DFT results

Fe2GeO4 (Fd-3m) by HSEsol => calculated minimum vertical gap between the valence and conduction bands 2.05 eV; vs measured: optical gap 2.3 eV (spinel, single crystal, approximate, optical absorption edge)
orthorhombic CaCl2 (Pnnm) by DFT (PBE) => calculated minimum vertical gap between the valence and conduction bands 5.33 eV; vs measured: band gap 10.5 eV (single crystal, XPS and quantum yield)
orthorhombic Sb2S3 by HSEsol => calculated minimum vertical gap between the valence and conduction bands 1.90 eV; vs measured: smallest direct gap 1.72 eV (single crystal, optical absorption)
rock-salt SnTe (Fm-3m), on the r2SCAN structure by evGW0 => calculated minimum vertical gap between the valence and conduction bands 0.32 eV; vs measured: band gap 0.18 eV (rock salt)
Bi1 P1 S4 (Ibca) by PBE0 => calculated minimum vertical gap between the valence and conduction bands 3.16 eV
alpha-CsCl (Pm-3m) by hybrid DFT (HSE06) => calculated minimum vertical gap between the valence and conduction bands 6.41 eV; vs measured: band gap 8.3 eV
O3 Pb2 (P21/c) by PBE0 => calculated minimum vertical gap between the valence and conduction bands 2.97 eV
CaTi2O4-type MgCr2O4 by vdW-DF2 => calculated minimum vertical gap between the valence and conduction bands 1.46 eV; vs measured: MgCr2O4 (Fd-3m): band gap 2.98 eV (nanostructure)
In1 K1 S2 (C2/c), r2SCAN+rVV10 optimized structure by r²SCANh => calculated minimum vertical gap between the valence and conduction bands 3.31 eV
Na3As-type Na3Sb, r2SCAN+rVV10 optimized structure by G₀W₀@r²SCAN, plus r²SCAN's shift by spin-orbit coupling => calculated minimum vertical gap between the valence and conduction bands 1.32 eV; vs measured: band gap 1.1 eV (hexagonal, n-type photocathode)
PbCuAsS3 (Pmn21) by r²SCAN+D3 => calculated minimum vertical gap between the valence and conduction bands 1.05 eV; vs measured: band gap 1.33 eV (295 K)
monoclinic K3YF6 by HSE06+D3 => calculated minimum vertical gap between the valence and conduction bands 8.95 eV
cubic ThO2 by B3LYP => calculated minimum vertical gap between the valence and conduction bands 6.54 eV; vs measured: band gap 6.0 eV (fluorite)
Na2 O3 Si1 (Cmc21) by RPBE => calculated minimum vertical gap between the valence and conduction bands 4.16 eV
K1 P3 Si2 (C2/c), at the r2SCAN geometry by r²SCAN0 => calculated minimum vertical gap between the valence and conduction bands 2.59 eV
Cu3 K3 S7 Th2 (Cmcm), at the r2SCAN geometry by TASK => calculated minimum vertical gap between the valence and conduction bands 2.20 eV; vs measured: optical gap 2.49 eV (at an unstated temperature, by optical spectroscopy)